Crystal	Symmetry	experiment	Functional	Remark	Calculated band gap [eV]
cesium tin antimonide (CsSn3Sb3)	Pnma	-	HSE06	-	0.90
copper monotelluride (CuTe)	Fm-3m	-	r²SCAN+rVV10	-	0.00
Al4CdAs4S	R3m	-	HSE06	-	2.26
lithium nickel hydride (LiNi4H5)	I4/m	-	r2SCAN	-	0.00
MgSiTeO6	P4_2nm	-	HSE06	-	3.77
sodium bismuth oxide (NaBi3O6)	R3	-	r²SCANh	-	1.82
Ga2BeGeN4	I-4	-	HSE06	-	3.91
La8LuSc5Al2O24	P-1	-	HSE06	-	5.85
ZrTiO4	P2/c	ZrTiO4 (alloy, Pbcn): band gap 3.65 eV (diffuse reflectance at room temperature)	HSE06	-	4.80
CoCu3Be4	Im-3m	-	r2SCAN	-	0.00
Sr5Sb2O2	Ima2	-	G0W0 with spin-orbit coupling	-	2.37
Na3Sm4BiRh5Ta3O24	P21/m	-	HSE06	4f levels left out	2.22
titanium tungsten oxide (Ti3WO)	P4/mmm	-	r2SCAN	-	0.00
magnesium zinc nitride (Mg2ZnN2)	P6_3/mmc	-	evGW0	-	1.80
palladium germanide (Pd7Ge)	Fm-3m	-	r2SCAN	-	0.00
cesium nickel fluoride (CsNiF3)	Pm-3m	-	HSE06	-	5.84
Li2InBi	Fm-3m	-	HSE06	-	0.00
WSI	F-43m	-	HSE06	-	1.90
InGa3O4(OH)4	Pm	-	HSE06	-	4.61
double perovskite MgSr2TeO6	I4/m	-	PBE0	-	5.47
barium gallium nitride (Ba3GaN3)	P2_1/c	-	HSEsol	-	2.34
Sn2Ti5Cu7Na14O28	C2/m	-	r²SCAN+U	-	1.65
Hg5Ag2GeS8	I-4m2	-	HSE06	-	0.68
NaK2SbSeS3	Cm	-	DD-r²SCANH with spin-orbit coupling	-	3.86
Y3AsN4	I-43m	-	TASK	-	0.13
calcium ruthenium hydride (CaRu2H6)	Pnma	-	HSE06	-	1.75
MgInSbTe	R3m	-	r²SCAN+rVV10	-	0.94
InSb3S6	C2/m	-	HSE06	-	1.01
CdSb2Br2	R-3m	-	HSE06	-	1.31
MgTe2	Pnnm	-	r²SCANh	-	1.57
Ba2CdTe3	Pnma	-	r²SCAN+rVV10	-	1.79
NaKHF	R3m	-	r2SCAN	-	3.96